At the GGA-PBEsol level, rhombohedral Y₂MnZrS₆ (space group R3, #146) (-0.8% biaxial strain parallel to (101̄0)) shows a net magnetization of 0.50 μ_B/atom. According to r2SCAN+SOC, CuInSb (space group I4mm) has a near-Fermi-level density of states (DOS, window half-width ≈ 0.2 eV) of 0.375 states/eV per atom and an average electron speed at the Fermi level of 9.687 10⁵ m/s. At the r²SCAN level, trigonal Co₆NiTa₂Si₂ (space group P3m1, #156) shows an atomic volume of 11.9 Å³/atom. According to GGA-PBEsol, tetragonal K₅PtAgO₂ (space group P4/mmm, #123) has a K0 of 23 GPa. According to GGA-PBEsol, orthorhombic HfTi₃Ge₄ (space group Pmmm, #47) (+1.12% shear deformation between [100] and [010]) has a near-Fermi-level density of states (DOS, window half-width ≈ 0.2 eV) of 0.551 states/eV per atom, an energy difference ΔE with respect to the unstrained lattice of 0.249 meV/atom and a shear stress τ of 0.416 GPa. In experiments on C14H10N4O4 (P-1), the volume is 10.53 Å³/atom (298 K, diffraction). At the PET-MAD-S 1.6+D3(BJ) (machine-learned potential) level, triclinic C₁₄H₁₀N₄O₄ (space group P1̄, #2) shows an atomic volume of 10.3 Å³/atom. At the mTASK level, tetragonal In₃GaAs₃P (space group P4/mmm, #123) (-2.4% biaxial strain parallel to (001)) shows a near-Fermi-level density of states (DOS, window half-width ≈ 0.2 eV) of 0.441 states/eV per atom. According to GGA-PBEsol, orthorhombic GaAlPAs (space group Pmm2, #25) (under 6 GPa) has an atomic volume of 20.1 Å³/atom. According to r²SCAN, TiReCo4 (space group F-43m) (on the lattice of TiMnCo4) has a ⟨dNN⟩ of 2.480 Å and an average of the 16 shortest interatomic distances from the Re site of 2.787 Å. At the PET-OMat-S+D3(BJ) (machine-learned potential) level, LuAgSSe (space group C2/m) shows an atomic volume of 23.1 Å³/atom. At the GGA-PBEsol level, TiPd (space group P4/nmm) shows an elastic constant C13 of 135.8 GPa, an elastic constant C33 of 215.6 GPa, an elastic constant C44 of 84.10 GPa and a VRH Poisson's ratio of 0.368. At the SevenNet-0 (machine-learned potential) level, monoclinic Pd₈Ag₃ (space group C2/m, #12) shows a polycrystalline shear modulus in the Voigt-Reuss-Hill approximation of 26.53 GPa, a Hill-averaged Young's modulus of 74.51 GPa, a VRH Poisson's ratio of 0.405, a longitudinal wave velocity of the polycrystalline aggregate of 3.877 km s⁻¹, a polycrystalline transverse sound velocity of 1.552 km s⁻¹ and a θD^el of 207.3 K. According to r2SCAN+SOC, Ag7Al (space group P-1) (remark: doubtful: it includes the strain energy of another functional's geometry) has an enthalpy of formation of -0.02 eV/atom. At the GGA-PBEsol level, orthorhombic Zn₂CdSnO₄ (space group Imm2, #44) shows an enthalpy of formation of -1.06 eV/atom. According to GGA-PBEsol, orthorhombic MnPd₃Ag₄ (space group Immm, #71) (AFM stacking of FM (110) layers) has a near-Fermi-level density of states (DOS, window half-width ≈ 0.4 eV) of 0.361 states/eV per atom, a largest atomic spin magnetic moment of 3.977 Bohr magnetons and an energy difference ΔE with respect to the ferromagnetically initialised state of 29.51 meV per Mn atom. At the LDA level, SbO2IF8 (space group P21/c) shows a theoretical smallest valence-to-conduction band gap at the same k-point of 1.102 eV.